DFT results

Q: What does HSEsol+SOC give for a slab model of the (11-20) surface of Y2PtTe (~10 Å thick, indexed on the ordered crystal's axes, outermost Pt replaced by Sn)?
A: The work function Φ is 3.9 eV.

Q: What does LDA give for a (100) slab of Pt5Cu4 [I4/mmm] (slab thickness = 8.1 Å) (remark: doubtful: it includes the strain energy of another functional's geometry)?
A: The surface energy per unit area is 2.4 J/m2.

Q: What does PBEsol give for Ag-site Zn in Fe2AgS3 [Cmce] (1/4 substitution)?
A: The ΔE_sub is -0.6 eV.

Task: estimate the rVV10 result for a sheet of CrGe2F6 [P-1] (2 layers).
Answer: ionization potential (IP) 3.6 eV

Task: estimate the HSE06 result for a (10-10) slab of 2H-AgAlO2 (slab thickness = 10.0 Å).
Answer: computed Eg (direct) 3.460 eV

Q: What does PBEsol give for FeCo2B4 [Immm]?
A: The atomic volume is 7 A^3/atom.

Task: estimate the r²SCAN+D3(BJ) result for a sheet of VPdTe4 [Cm] (2 layers).
Answer: D(E) averaged from about 0.2 eV below to about 0.2 eV above EF 0.371 states/eV per atom, spin polarisation in the vicinity of the Fermi level -6.90 % and largest on-site spin moment 1.473 μB

Task: estimate the r2SCAN result for Mg6S5Se [C222] (remark: doubtful).
Answer: harmonic mean of the directional hole effective masses 0.726 m₀

Q: What does PET-OMat-S (machine-learned potential) give for Mo-site Sr in A15 Mo3Ge (1/24 substitution)?
A: The ΔE_sub is 4.5 eV.

Q: What does HSE06 give for a (110) slab of Fe5PtPd4 [P4/mmm] (slab thickness = 7.6 Å) (remark: doubtful: it includes the strain energy of another functional's geometry)?
A: The surface energy per unit area is 1.6 J/m2.

Q: What does MS-B86bl give for Sn-site Cd (next to 2 Ag, 1 Au and 3 Pd) in Pd3Au2AgSn6 [C2/m] (1/18 substitution)?
A: The D(E) averaged from about 0.4 eV below to about 0.4 eV above EF is 0.364 states/eV per atom.

Task: estimate the r²SCAN+SOC result for a (100) slab of HfTi2N [Cmmm] (slab thickness = 4.6 Å).
Answer: work function Φ 4.2 eV

Q: What does r²SCAN+rVV10 give for W-site Nb (next to 6 Te) in W2Mo2STe7 [P3m1] (1/6 substitution)?
A: The lattice parameter a is 3.502 angstrom, the cell parameter along the c axis is 27.87 angstrom, the mean distance between the dopant and its 6 nearest neighbours is 2.756 angstrom and the change in cell volume per atom is 0.288 %.

Q: What does HSE06 give for Cd substituting for In in InGa3 [P4mm] (1 in 8) (remark: doubtful)?
A: The D(E) averaged from about 0.4 eV below to about 0.4 eV above EF is 0.353 states/eV per atom.

Q: What does r2SCAN give for Ge7Si [Pm]?
A: The lattice parameter a is 6.559 angstrom, the lattice constant b is 3.977 angstrom and the cell parameter along the c axis is 6.870 angstrom.

Task: estimate the PBEsol result for a neutral Se monovacancy (next to 1 Mn and 2 Sn) in a sheet of MnSnSe4 (supercell of 36 atoms) (remark: doubtful).
Answer: M_tot per cell 16.34 μB

Task: estimate the LDA result for a neutral Y monovacancy in YNiSi [I4_1md] (30-atom cell, μi = μi(pure element)) (remark: doubtful: it includes the strain energy of another functional's geometry).
Answer: formation energy 5.1 eV

Q: What does r²SCAN+D3(BJ) give for a sheet of WMoS4 [Cmm2] (4 layers)?
A: The electron affinity (EA) is 4.3 eV.

Task: estimate the r2SCAN result for Cs2LiAgBr2Cl2 [Pmm2] (remark: doubtful: the cell and its end members may not have kept one structure).
Answer: enthalpy of mixing ΔH_mix from the P4mm end members Cs2LiAgBr4 and Cs2LiAgCl4 10.39 meV per atom

Q: What does PBEsol give for the (110) surface of Ti2NbSn [Cmcm] (10.4 Å film)?
A: The surface energy per unit area is 1.7 J/m2.

Task: estimate the BLYP result for the (110) surface of CuInS2 [Pnma] (9.2 Å film) (remark: doubtful: it includes the strain energy of another functional's geometry).
Answer: surface energy per unit area 0.0 J/m2

Task: estimate the r²SCAN+D3(BJ) result for Bi2Te3 [Cm].
Answer: Voigt–Reuss–Hill shear modulus 15.61 GPa, Young's modulus (Voigt–Reuss–Hill average) 39.51 GPa and VRH Poisson's ratio 0.265
When Bi2Te3 (R-3m) is measured, the shear modulus is 18 GPa (polycrystal, 300 K, resonant ultrasound) and the Young's modulus is 32 GPa.

Q: What does PBEsol give for MgZnHfO4 [Cm]?
A: The heat of formation is -2.6 eV/atom.

Q: What does PBEsol give for the (100) surface of Ca6ZnGa [I4/mmm] (10.5 Å film) (remark: doubtful)?
A: The D(E) averaged from about 0.2 eV below to about 0.2 eV above EF is 0.866 states/eV per atom.